First-principles data

compound & space group & case & method & highest spin moment of any atom [μB] & E(ε) − E(0) [meV atom⁻¹] & uniaxial stress σ (positive in tension) [GPa] & measured \\
\hline
MnPS3 & C2/m & +0.75% uniaxial strain along [010] & rev-vdW-DF2 & 4.160 & 0.269 & 0.653 & unstrained MnPS3 (C2/m): ordered moment 4.43 μB (for Mn, by neutron diffraction) \\